rhombohedral MoHfCN [R3m, No. 160] by MS2 -> density of states within about 0.2 eV of the Fermi level 0.364 states/eV per atom, mean Fermi velocity 5.411 10⁵ m/s
BaSrPb2O6 [P4mm] by DFT (PBEsol) -> density of states within about 0.2 eV of the Fermi level 0.369 states/eV per atom
hexagonal WCr<sub>3</sub>N<sub>4</sub> [P-6m2, No. 187], -1.6% (11-20) biaxial strain by DFT (PBE) (remark: doubtful) -> computed band gap 0.00 eV
C15 HfNi2 [Fd-3m] by MACE-MPA-0 (machine-learned potential) -> volume 13.9 Å³ per atom [expt.: volume 13.72 Å³/atom (diffraction)]
monoclinic NiCu<sub>4</sub> [C2/m, No. 12], +1% (100) biaxial strain by DFT-LDA -> longest distance from Ni to its first shell of neighbours 2.505 Å, strain normal to the (100) plane -0.976 %
AgGa [Cmmm], on the lattice of AgAl by DFT (PBE) -> density of states within about 0.2 eV of the Fermi level 0.294 states/eV per atom, mean Fermi velocity 11.44 10⁵ m/s
rhombohedral Sc<sub>3</sub>In<sub>2</sub>N<sub>5</sub> [R-3m, No. 166], uniaxial [0001] strain of -2.4% by DFT (PBEsol) -> mean transverse strain 0.523 %
zinc-blende AlP [F-43m, No. 216] by r2SCAN meta-GGA -> volume 20.6 Å³ per atom
rhombohedral LiBiO<sub>3</sub> [R-3c, No. 167], lattice fixed to that of LiNbO<sub>3</sub> by DFT (PBE) -> computed band gap 1.10 eV [expt.: unstrained LiBiO3 (Pccn): optical gap 1.7 eV (diffuse reflectance)]
hexagonal NbMo<sub>3</sub>S<sub>8</sub> [P-6m2, No. 187], uniaxial [0001] strain of +1.5% by DFT-LDA -> density of states within about 0.4 eV of the Fermi level 0.189 states/eV per atom
tetragonal K<sub>2</sub>SnBrClI<sub>4</sub> [I4mm, No. 107] by PBE0@PBE -> computed band gap 2.00 eV
alpha-quartz SiO<sub>2</sub> [P3<sub>2</sub>21, No. 154] by rigid-ion Morse (force field) -> volume 12.7 Å³ per atom [expt.: volume 12.58 Å³/atom (diffraction)]